First-principles data

As measured, GaSb (F-43m) has a bulk modulus of 56 GPa (zincblende). With optB88-vdW, we obtain for GaSb-I a compression modulus of 45 GPa.

In the lab, Mg2Sn (Fm-3m) shows a volume of 25.73 Å³/atom (diffraction). With PBE, we obtain for antifluorite Mg2Sn a cell volume per atom of 26 Å3/atom.